DFT results

r2SCAN meta-GGA run on hexagonal close-packed Os finished: room-temperature resistivity = 7.3 μΩ cm; vs experiment: resistivity = 8.1 μΩ cm (polycrystal, 273 K, handbook value)
r2SCAN meta-GGA run on WMoC in P3m1, on the lattice of HfMoC finished: room-temperature resistivity = 29.2 μΩ cm
DFT (PBEsol) run on beta-LiAl in Fd-3m, -1.5% uniaxial strain along [111] finished: room-temperature resistivity = 32.7 μΩ cm; vs experiment: unstrained LiAl (Fd-3m): resistivity = 27 μΩ cm (295 K)
DFT (PBEsol) run on Ti₂AlN in P6₃/mmc, no. 194, -3% biaxial strain parallel to (0001), zero out-of-plane strain finished: room-temperature resistivity = 14.9 μΩ cm; vs experiment: unstrained Ti2AlN (P63/mmc): resistivity = 25 μΩ cm (ceramic)
DFT (PBEsol) run on CrB-type NiB, P = 3 GPa finished: room-temperature resistivity = 9.8 μΩ cm; vs experiment: NiB (Cmcm) at ambient pressure: resistivity = 50 μΩ cm (298 K)
r2SCAN meta-GGA run on TaMo3 in P4/mmm finished: room-temperature resistivity = 4.6 μΩ cm
DFT (PBEsol) run on TaMoCN in P3m1, no. 156 finished: room-temperature resistivity = 24.5 μΩ cm
DFT (PBEsol) run on B11 TiAg in P4/nmm, no. 129, +3% equibiaxial strain in (001) (remark: doubtful) finished: room-temperature resistivity = 10.5 μΩ cm
DFT (PBEsol) run on Ti₂AlC MAX phase finished: room-temperature resistivity = 11.3 μΩ cm; vs experiment: resistivity = 22.7 μΩ cm (ceramic)
DFT (PBEsol) run on sederholmite (NiSe) finished: room-temperature resistivity = 25.4 μΩ cm
DFT (PBEsol) run on LaCu₂ in P6/mmm, no. 191, P = 2.5 GPa (remark: doubtful) finished: room-temperature resistivity = 18.8 μΩ cm
DFT (PBEsol) run on Ag in Fm-3m, +1.5% biaxial strain in the (001) plane (remark: doubtful: the k-mesh, or the interpolation on it, may be too coarse) finished: room-temperature resistivity = 1.7 μΩ cm; vs experiment: unstrained Ag (Fm-3m): resistivity = 1.59 μΩ cm (DC)